Computed values

Task: estimate the r2SCAN+U result for Cl6 Fe1 Mn2 (C2/m, monoclinic) (remark: the magnetic order is undecided).
Answer: largest site-resolved magnetic moment 4.50 μ_B, saturation magnetisation μ_0M_s 0.76 T and energy of the lowest non-ferromagnetic order relative to the ferromagnetic state 0.0 meV per magnetic atom

Q: What does r2SCAN+U give for BeNiMnO4 (Pnma)?
A: The largest site-resolved magnetic moment is 2.63 μ_B, the saturation magnetisation μ_0M_s is 0.19 T and the energy of the lowest non-ferromagnetic order relative to the ferromagnetic state is -45 meV per magnetic atom.

Task: estimate the r2SCAN+U result for Fe1 O6 Sr2 Ta1 (P4/mmm, tetragonal).
Answer: largest site-resolved magnetic moment 3.79 μ_B, saturation magnetisation μ_0M_s 0.00 T and energy of the lowest non-ferromagnetic order relative to the ferromagnetic state -293 meV per magnetic atom

Q: What does r²SCAN give for inverse Heusler Fe2NiAl?
A: The largest site-resolved magnetic moment is 2.86 μ_B, the saturation magnetisation μ_0M_s is 1.27 T and the magnitude of the spin polarization at the Fermi level is 25 %.
As measured, it has a saturation moment per atom of 1.115 μB (inverse Heusler, Hg2CuTi type, SQUID magnetometry).

Task: estimate the r²SCAN result for C1 Gd2 O1 (I4_1/amd, tetragonal).
Answer: largest site-resolved magnetic moment 6.93 μ_B, saturation magnetisation μ_0M_s 2.56 T, magnitude of the spin polarization at the Fermi level 74 % and energy of the lowest non-ferromagnetic order relative to the ferromagnetic state 9 meV per magnetic atom

Task: estimate the r2SCAN+rVV10 result for Li1 P2 S6 Ti1 (C2, monoclinic).
Answer: largest site-resolved magnetic moment 0.75 μ_B, saturation magnetisation μ_0M_s 0.00 T and energy of the lowest non-ferromagnetic order relative to the ferromagnetic state -1 meV per magnetic atom

Q: What does r2SCAN+U give for Mn9O8F2 (P2)?
A: The largest site-resolved magnetic moment is 4.00 μ_B, the saturation magnetisation μ_0M_s is 0.00 T and the energy of the lowest non-ferromagnetic order relative to the ferromagnetic state is -153 meV per magnetic atom.

Task: estimate the r²SCAN result for Cu1 La2 O4 (P4/nmm, tetragonal).
Answer: largest site-resolved magnetic moment 0.50 μ_B, saturation magnetisation μ_0M_s 0.00 T and energy of the lowest non-ferromagnetic order relative to the ferromagnetic state -81 meV per magnetic atom
In experiments on Cu1 La2 O4 (Cmce), the ordered moment is 0.6 μB (for Cu, neutron diffraction).

Q: What does r²SCAN give for O8 Pa1 Th3 (P4/mmm, tetragonal) (remark: the magnetic order is undecided)?
A: The largest site-resolved magnetic moment is 0.76 μ_B, the saturation magnetisation μ_0M_s is 0.07 T, the magnitude of the spin polarization at the Fermi level is 100 % and the energy of the lowest non-ferromagnetic order relative to the ferromagnetic state is 0.0 meV per magnetic atom.

Q: What does r2SCAN+rVV10 give for Ag2 Eu1 Rb1 Te4 (P4mm, tetragonal) (remark: the magnetic order is undecided)?
A: The largest site-resolved magnetic moment is 6.82 μ_B, the saturation magnetisation μ_0M_s is 0.33 T, the magnitude of the spin polarization at the Fermi level is 82 % and the energy of the lowest non-ferromagnetic order relative to the ferromagnetic state is 0.0 meV per magnetic atom.

Task: estimate the r2SCAN+U result for Ca2 F7 Ni1 (C2/m, monoclinic).
Answer: largest site-resolved magnetic moment 0.89 μ_B, saturation magnetisation μ_0M_s 0.00 T and energy of the lowest non-ferromagnetic order relative to the ferromagnetic state -82.1 meV per magnetic atom

Q: What does r2SCAN+U give for Mn1 O7 V2 (P2_1/c, monoclinic)?
A: The largest site-resolved magnetic moment is 2.49 μ_B, the saturation magnetisation μ_0M_s is 0.00 T and the energy of the lowest non-ferromagnetic order relative to the ferromagnetic state is -5 meV per magnetic atom.